Simulation summary

cubic lutetium oxide [No. 206], T = 300 K
functional: r2SCAN
κ_lat: 14 W/mK
lattice contribution to thermal conductivity in the isotopically pure limit: 14 W/mK
lattice thermal conductivity of a polycrystal with 100 nm grains: 6.5 W/mK
lattice thermal diffusivity: 5.7 mm²/s
volumetric heat capacity at constant volume: 2.41 MJ/(m³ K)
heat-capacity-weighted anharmonic linewidth (% of frequency): 1.3
measured: thermal conductivity 12.5 W/(m K) (295 K)